{"compound": "wurtzite AlSb", "space_group": "P63mc", "system": "-2.25% uniaxial strain along [0001], other dimensions held", "method": "r2SCAN", "calculated band-gap energy [eV]": 1.3, "measured": "unstrained AlSb (F-43m): band gap 1.6 eV"}
{"compound": "SnSi2O6", "space_group": "C2, no. 5", "method": "SevenNet-l3i5 (machine-learned potential)", "volume per atom [Å³/atom]": 15}
{"compound": "HfZrGe2O8", "space_group": "Pmmm", "system": "-1% biaxial strain in the (001) plane", "method": "PBE", "volume per atom [Å³/atom]": 11}
{"compound": "TaN", "space_group": "P63/mmc", "system": "-4.5% biaxial strain in the (0001) plane", "method": "optB88-vdW", "volume per atom [Å³/atom]": 10, "measured": "unstrained TaN (P63/mmc): volume 9.89 Å³/atom (diffraction)"}
{"compound": "Sr2AlNbO6", "space_group": "P4/mmm, no. 123", "method": "HSE06", "calculated band-gap energy [eV]": 1.8}
{"compound": "HfRu2IrO8", "space_group": "Pmmm, no. 47", "system": "+1.5% biaxial strain in the (100) plane", "method": "MACE-MPA-0 (machine-learned potential)", "volume per atom [Å³/atom]": 12}
{"compound": "Hf2TiSnS8", "system": "free-standing 2D crystal, +1.5% uniaxial strain in its plane, at right angles to a shortest lattice vector", "method": "PBEsol", "energy relative to the unstrained structure [meV/atom]": 1.640, "uniaxial membrane stress (negative in compression) [N/m]": 1.020}
{"compound": "K2CoF4", "space_group": "Fmmm", "method": "PBE+U", "largest single-site spin moment (m_max) [μB]": 2.719}
{"compound": "Pt3SSe5", "space_group": "P3m1, no. 156", "method": "PBE+D3(BJ)", "unit-cell parameter a [Å]": 3.742, "lattice constant c [Å]": 14.32, "density [g/cm³]": 9.677, "mean nearest-neighbour (NN) spacing [Å]": 2.503}
{"compound": "InGa2B2P5", "space_group": "I-4m2", "system": "+0.5% biaxial strain in the (001) plane", "method": "PBEsol", "volume per atom [Å³/atom]": 17}
{"compound": "InAlAsP", "space_group": "Pmm2, no. 25", "method": "PET-MAD-S 1.6 (machine-learned potential)", "volume per atom [Å³/atom]": 24}
{"compound": "BaCaTi2O6", "space_group": "Pm, no. 6", "method": "MACE-MPA-0 (machine-learned potential)", "volume per atom [Å³/atom]": 13}
{"compound": "BAs", "space_group": "P6_3/mmc, no. 194", "system": "+1% biaxial strain in the (0001) plane", "method": "GFN1-xTB (tight binding)", "remark": "without LO-TO splitting", "ω_max(Γ) [cm^-1]": 803, "measured": "unstrained BAs (zinc blende, F-43m): highest zone-centre phonon 698 cm⁻¹ (single crystal, 294 K, Raman spectroscopy)"}
{"compound": "Ca2TiSnO6", "space_group": "P4mm", "method": "PBEsol", "remark": "doubtful", "hole effective mass (harmonic mean over directions) [mₑ]": 1.561}
{"compound": "Zn2GaSc3O8", "space_group": "R-3m, no. 166", "method": "PBEsol", "average electron effective mass [mₑ]": 0.32}
{"compound": "InGa2P3", "space_group": "P3m1", "system": "-2.4% biaxial strain in the (11-20) plane", "method": "PBE", "remark": "without LO-TO splitting", "ω_max(Γ) [cm^-1]": 376}
{"compound": "GaAl3As4", "space_group": "Pmm2", "method": "PBEsol", "K_0 [GPa]": 72}
{"compound": "Rb2TeCl3Br3", "space_group": "R3m", "method": "PBEsol", "remark": "doubtful", "average electron effective mass [mₑ]": 0.45}
{"compound": "NaV5Nb4O18", "space_group": "Cm, no. 8", "method": "PBE+U", "unit-cell parameter a [Å]": 5.110, "b-axis lattice constant [Å]": 23.23, "lattice constant c [Å]": 5.393, "conventional unit-cell parameter β [degrees]": 90.50}
{"compound": "MgMn2Se4", "space_group": "Fd-3m", "system": "spins alternating (001) planes", "method": "PBE", "net spin moment [μB per atom]": 0.0}
{"compound": "LiMg6InO8", "space_group": "P4/mmm, no. 123", "method": "r2SCAN+rVV10", "average electron effective mass [mₑ]": 0.41}
{"compound": "IrRhPd2", "space_group": "C2/m, no. 12", "system": "-3% uniaxial strain along [001]", "method": "PBEsol", "volume per atom [Å³/atom]": 14}
{"compound": "Cs3Cu8Se6", "space_group": "C2/m", "system": "+1% biaxial strain in the (001) plane", "method": "vdW-DF-cx", "remark": "doubtful", "electronic DOS in a window of about ±0.4 eV centered on the Fermi energy [states/eV per atom]": 0.240}
{"compound": "Bi2STe2", "system": "free-standing 2D crystal", "method": "PBE0@PBE", "remark": "doubtful", "E_vac − E_CBM [eV]": 4.6}